Computed values

r2SCAN predicts that Ga2InSn (No. 123) has a nearest neighbours (Ga–Sn) of 3.11 Å and a nearest neighbours (In–Ga) of 3.11 Å.
r2SCAN+rVV10 gives Sn4SbAsTe2 (P2/m) a band centre from the Fermi level (filled shells, Te 5s) of -11.44 eV, an electrons per atom (filled shells, Te 5p) of 4.2 and a band centre from the Fermi level (filled shells, Te 5p) of -3.03 eV.
Measurements on BaCo4O7Y (P63mc) find a volume of 13.54 Å³/atom (diffraction). r2SCAN+U gives BaCo4O7Y (No. 9) a volume of 13.6 Å³/atom.
r2SCAN gives As2HfNi2Y (No. 194) a plasma frequency of 3.01 eV, a rms Fermi velocity of 3.94 ×10⁵ m/s, a resistivity times mean free path of 22.8 ×10⁻¹⁶ Ω m², a lowest plasma frequency of 2.90 eV, a highest plasma frequency of 3.21 eV and a resistivity times mean free path along best axis of 18.1 ×10⁻¹⁶ Ω m².